DFT results

We ran PBEsol on gahnite (zinc aluminate) ([001] axis strained uniaxially by +0.8%) and found that its total energy per atom referenced to zero strain is 0.281 meV/atom and its tension-positive uniaxial stress is 1.423 GPa.
We ran PBEsol on Li2MgAg3 (P-3m1) and found that its N(E) within ~0.4 eV of E_F is 0.311 states/eV per atom, its shear modulus (VRH average) is 17.41 GPa, its E_VRH is 47.41 GPa, its largest normal-mode wavenumber at the simulation cell's Brillouin-zone center is 357.4 1/cm, its mixing enthalpy with respect to Pm-3m MgAg and Pm-3m LiAg is 2.377 meV/atom and its Poisson's ratio (Voigt–Reuss–Hill average) is 0.362.
We ran PBEsol on tetragonal TaRhCoAl (P4mm, tetragonal) and found that its mass density is 11.47 g/cm3, its mean distance to the closest neighbouring atom is 2.534 Å, its unit-cell parameter a is 2.830 Å, its unit-cell parameter c is 6.684 Å and its ⟨d_NN⟩ (Ta site, 14-fold coordination) is 2.833 Å.
When trigonal HgZn2S2Te (P3m1, trigonal) is calculated with PET-OMAD-S (machine-learned potential), the volume per atom is 24.1 Å^3/atom.
We ran PET-OMat-S (machine-learned potential) on tetragonal NbSiAs (P4/nmm, tetragonal) and found that its volume per atom is 16.4 Å^3/atom. As measured, it has a volume of 16.04 Å³/atom (diffraction).
We ran PBEsol on AlB2N2P (P3m1) (-2% biaxial strain in the (0001) plane) and found that its stiffness matrix element C44 is 61.51 GPa, its total energy per atom referenced to zero strain is 10.94 meV/atom, its half-trace of the in-plane stress tensor (compression negative) is -9.408 GPa, its Poisson's ratio (Voigt–Reuss–Hill average) is 0.303, its isotropic aggregate V_P is 10.48 km s⁻¹ and its v_t (polycrystal) is 5.569 km s⁻¹.
When wurtzite MgSe (P63mc) is calculated with PBE, the volume per atom is 26.9 Å^3/atom.
When tetragonal MgCdS2 (P-4m2, tetragonal) (+1% (001) biaxial strain) is calculated with PBEsol+D3, the total energy per atom referenced to zero strain is 0.615 meV/atom and the half-trace of the in-plane stress tensor (compression negative) is 0.436 GPa.
When cooperite (platinum(II) sulfide) ([001] axis strained uniaxially by -2.25%) is calculated with PBEsol, the electron band mass is 1.12 m_e.
When rocksalt strontium sulfide ([111] axis strained uniaxially by +1.2%) is calculated with PBEsol, the computed band gap E_g is 2.27 eV. Measurements on unstrained SrS (face-centred cubic, Fm-3m) find a band gap of 4.3 eV.
We ran PBEsol on fcc palladium and found that its B_0 is 207 GPa. Measurements on it find a bulk modulus of 180.8 GPa (300 K).
We ran LDA (VWN) on Mo2Al3 (I4/mmm) and found that its N(E) within ~0.2 eV of E_F is 0.557 states/eV per atom.